{"formula": "OsO4", "sg": "C2/c", "xc": "HSE06, corrected for spin-orbit coupling", "calculated smallest direct gap [eV]": 5.18}
{"formula": "CoHoO3", "sg": "No. 62", "case": "on the r2SCAN+U structure", "xc": "DD-RSH-CAM", "remark": "4f levels left out", "calculated smallest direct gap [eV]": 4.64}
{"formula": "orthoferrite FeYO3", "xc": "LDA", "magnetization M [μB per atom]": 0.20}
{"formula": "monazite-(Nd) (NdPO4)", "xc": "HSEsol", "elastic modulus C33 [GPa]": 210, "elastic modulus C44 [GPa]": 60.4, "elastic modulus C66 [GPa]": 56.7}
{"formula": "CsCl-type AlRu", "xc": "r²SCAN+rVV10", "heat of formation [eV/atom]": -0.70, "observed": "formation enthalpy = -124 kJ/mol (give or take 0.017, by direct synthesis calorimetry)"}
{"formula": "rock-salt RbBr", "sg": "Fm-3m", "xc": "PBE+D3", "lattice constant a [Å]": 6.886, "observed": "a = 6.889 Å (fcc, 298 K)"}
{"formula": "pyrochlore Ti2Y2O7", "xc": "r²SCAN", "calculated electronic band gap [eV]": 3.27}
{"formula": "Ga2BaSi2O8", "sg": "No. 15", "xc": "LDA", "calculated electronic band gap [eV]": 4.18}
{"formula": "gamma′-AlNi3", "xc": "HSEsol", "magnetization M [μB per atom]": 0.31, "observed": "net moment = 0.0563 μB/atom (at a low temperature)"}
{"formula": "antifluorite Li2Te", "sg": "No. 225", "xc": "PBE+D3", "heat of formation [eV/atom]": -1.05, "observed": "formation enthalpy = -85 kcal/mol (298 K)"}
{"formula": "9R-RuBaO3", "xc": "LDA", "V/N [Å³/atom]": 13.0, "observed": "volume = 13.78 Å³/atom (diffraction)"}
{"formula": "CoP", "sg": "No. 62", "xc": "r²SCAN", "binding energy per atom relative to free atoms [eV/atom]": 4.55}
{"formula": "yellow-phase CsSnI3", "sg": "Pnma", "case": "on the r2SCAN+rVV10 structure", "xc": "G0W0 and the Bethe-Salpeter equation, for the lowest exciton, which may be dark or indirect", "calculated optical gap E_opt [eV]": 3.02}
{"formula": "Ag5CsTe3", "sg": "No. 136", "case": "on the r2SCAN+rVV10 structure", "xc": "CAM-B3LYP", "calculated smallest direct gap [eV]": 2.82}
{"formula": "SnZrS3", "sg": "No. 62", "xc": "B3LYP", "remark": "it relaxed far from the starting structure", "V/N [Å³/atom]": 28.7, "observed": "volume = 23.63 Å³/atom (295 K, diffraction)"}
{"formula": "W2YbLiO8", "sg": "No. 13", "xc": "r²SCAN0", "heat of formation [eV/atom]": -2.68}
{"formula": "ferruccite (NaBF4)", "sg": "No. 63", "xc": "PBEsol", "V/N [Å³/atom]": 12.2, "observed": "volume = 12.11 Å³/atom (diffraction)"}
{"formula": "Sr(NO3)2", "sg": "Pa-3", "xc": "r²SCAN0", "effective isotropic shear modulus μ [GPa]": 13.6, "E (polycrystalline average) [GPa]": 36.5, "Poisson's ratio (polycrystalline average)": 0.336, "elastic modulus C11 [GPa]": 48.1, "elastic modulus C12 [GPa]": 31.5, "elastic modulus C13 [GPa]": 31.5, "observed": "shear modulus = 11.5 GPa (293 K, Hill average of single-crystal elastic constants), Young's modulus = 30.9 GPa (293 K, Hill average of single-crystal elastic constants), Poisson's ratio = 0.347 (293 K, Hill average of single-crystal elastic constants), C11 = 42.55 GPa (293 K, ultrasonic), C12 = 29.21 GPa (293 K, ultrasonic)"}
{"formula": "InTi2C MAX phase", "xc": "optB88-vdW", "heat of formation [eV/atom]": -0.72}
{"formula": "AlB2-type TaB2", "sg": "No. 191", "xc": "r²SCAN", "elastic modulus C33 [GPa]": 456, "elastic modulus C44 [GPa]": 221, "elastic modulus C66 [GPa]": 237}
{"formula": "Cs2Hg3I8", "sg": "Cm", "xc": "r²SCAN+D3", "V/N [Å³/atom]": 45.6, "observed": "volume = 45.23 Å³/atom (294 K, diffraction)"}
{"formula": "cubic ZrBaO3", "xc": "r²SCAN+D3", "remark": "the highest polar mode's", "zone-center transverse-optic mode frequency ωTO [cm^-1]": 505}
{"formula": "BiTlTe2", "sg": "No. 166", "xc": "SCAN", "calculated smallest direct gap [eV]": 0.45}
{"formula": "GaBr3", "sg": "No. 14", "xc": "rVV10", "lattice constant a [Å]": 8.875, "cell parameter along the b axis [Å]": 5.503, "unit cell dimension c [Å]": 10.888, "angle between the a and c axes [deg]": 107.53}
{"formula": "Ruddlesden-Popper Zr2Ba3S7", "sg": "No. 136", "xc": "vdW-DF3-opt2", "calculated smallest direct gap [eV]": 0.91, "observed": "band gap = 1.28 eV (single crystal, 295 K, photoluminescence peak)"}
{"formula": "Ti2GeC MAX phase", "sg": "No. 194", "xc": "r²SCAN+rVV10", "speed of sound for longitudinal waves [km s⁻¹]": 7.58, "transverse sound velocity [km s⁻¹]": 4.54, "T_Debye [K]": 632, "observed": "Debye temperature = 625 K (211 MAX phase, calorimetric)"}
{"formula": "vacancy-ordered double perovskite Cs2TeBr6", "xc": "B3LYP", "calculated electronic band gap [eV]": 3.24, "observed": "optical gap = 2.2 eV (optical)"}
{"formula": "Cs2Hg6S7", "sg": "P42nm", "case": "on the r2SCAN+rVV10 structure", "xc": "evGW0", "calculated smallest direct gap [eV]": 1.83, "observed": "band gap = 1.61 eV"}
{"formula": "α-Sn2Pd", "xc": "vdW-DF3-opt2", "V/N [Å³/atom]": 22.0, "observed": "volume = 21.37 Å³/atom (diffraction)"}
{"formula": "SrHfO3", "sg": "Pnma", "xc": "HSE06, corrected for spin-orbit coupling", "heat of formation [eV/atom]": -3.46, "observed": "formation enthalpy = -1784 kJ/mol (298 K, Kubaschewski's thermochemical tables)"}
{"formula": "KTaO3", "sg": "Pm-3m", "xc": "optB86b-vdW", "lattice constant a [Å]": 4.002, "observed": "a = 3.989 Å (cubic perovskite)"}
{"formula": "Mn2SrAs2", "sg": "No. 164", "xc": "MS2", "spin magnetic moment of Mn [μ_B]": 3.90, "observed": "ordered moment = 3.6 μB (trigonal CaAl2Si2-type, for Mn, neutron diffraction)"}